CuAu-type As₂GaIn
functional: DFT (PBEsol)
average volume per atom: 25.5 Å3/atom

CoGe₃Ni₃Zr₂ [No. 38], (001) biaxial strain, ε = -1%
functional: hybrid DFT (HSE06)
average volume per atom: 13.9 Å3/atom

MgPbSeTe [No. 10]
functional: DFT (r2SCAN)
average volume per atom: 27.9 Å3/atom

La₂O₆W [No. 31], (001) biaxial strain, ε = -2.25%
functional: DFT (r2SCAN)
average volume per atom: 14.7 Å3/atom
observed: unstrained La2O6W (Pmn21): volume = 15.04 Å³/atom (298 K, diffraction)

B19 PtTi, uniaxially strained by +4.5% along [010]
functional: WC
average volume per atom: 15.5 Å3/atom
observed: unstrained PtTi (Pm-3m): volume = 16.26 Å³/atom (diffraction)

C2H4N2Se2 [P21/c]
functional: r²SCAN+D3(BJ)
average volume per atom: 13.5 Å3/atom

BSiTi₃ [No. 63]
functional: DFT (PBEsol)
average volume per atom: 13.8 Å3/atom

GeSiTi [No. 43]
functional: DFT (PBEsol)
average volume per atom: 14.7 Å3/atom

CuGeP2 [Ama2]
functional: SevenNet-0 (machine-learned potential)
average volume per atom: 19.3 Å3/atom

Al₇Co₂Nb₂Ta [No. 8]
functional: SevenNet-0 (machine-learned potential)
average volume per atom: 15.2 Å3/atom

CoNi3Cu4 [P4mm]
functional: MACE-MPA-0 (machine-learned potential)
average volume per atom: 11.5 Å3/atom

Al₂Hf₂N₅Nb [No. 166]
functional: PET-OMat-S (machine-learned potential)
average volume per atom: 10.4 Å3/atom

CdSiO₃ (cadmium metasilicate) [No. 148]
functional: TPSSh
average volume per atom: 10.4 Å3/atom
observed: CdSiO3 (P21/c): volume = 12.62 Å³/atom (293 K, diffraction)

F₆MoZn [No. 148]
functional: DFT (PBEsol)
average volume per atom: 13.3 Å3/atom

Ca₂S₃Se₃Sn₄ [No. 10]
functional: SevenNet-l3i5 (machine-learned potential)
average volume per atom: 26.3 Å3/atom

beta-As2Te3 [R-3m], +0.75% biaxial strain in the (0001) plane
functional: HSE06+D3
average volume per atom: 27.6 Å3/atom
observed: unstrained As2Te3 (C2/m): volume = 28.47 Å³/atom (diffraction)

Ca₅Pt₄ [No. 12], (001) biaxial strain, ε = +0.75%
functional: SevenNet-0 (machine-learned potential)
average volume per atom: 24.5 Å3/atom

As₃O₂PTe₄ [No. 8]
functional: rVV10
average volume per atom: 26.3 Å3/atom

Cd3HgS4 [Amm2], +1.5% biaxial strain in the (010) plane
functional: DFT (PBEsol)
average volume per atom: 26.6 Å3/atom

La₅Sb₆Y [No. 12]
functional: PET-MAD-S 1.6 (machine-learned potential)
average volume per atom: 34.2 Å3/atom

W (tungsten) [No. 223]
functional: MS1
average volume per atom: 15.9 Å3/atom
observed: volume = 16.42 Å³/atom (diffraction)

CsO₄Rb₂Rh [No. 119]
functional: hybrid DFT (HSE06)
average volume per atom: 21.2 Å3/atom

Ge₃Pb₄Sn [No. 35]
functional: DFT (PBEsol)
average volume per atom: 33.0 Å3/atom

LaMnNP [No. 129]
functional: DFT (r2SCAN)
remark: doubtful
average volume per atom: 15.0 Å3/atom

AsKMgO₄ [No. 82]
functional: DFT (r2SCAN)
average volume per atom: 17.6 Å3/atom

BiFSrZn [No. 129], (001) biaxial strain, ε = +1.5%
functional: N12
average volume per atom: 22.7 Å3/atom

CoO₄V [No. 65]
functional: PET-OMat-S (machine-learned potential)
average volume per atom: 9.5 Å3/atom

Mg₂Ti₅ [No. 12], uniaxially strained by +1.5% along [010]
functional: EAM (force field)
average volume per atom: 19.2 Å3/atom

Co₄CrGa₃ [No. 123]
functional: DFT (r2SCAN)
average volume per atom: 11.6 Å3/atom

Cd5HgS5Te [P3m1], at 8 GPa
functional: hybrid DFT (HSE06)
average volume per atom: 24.2 Å3/atom

Al₃Cu₂Pt [No. 164]
functional: EAM (force field)
average volume per atom: 13.8 Å3/atom

MgTiO₃ (magnesium titanate) [No. 155], R32 ordering, 75% unlike pairs
functional: MACE-MPA-0 (machine-learned potential)
average volume per atom: 10.5 Å3/atom
observed: MgTiO3 (R-3): volume = 10.26 Å³/atom (diffraction)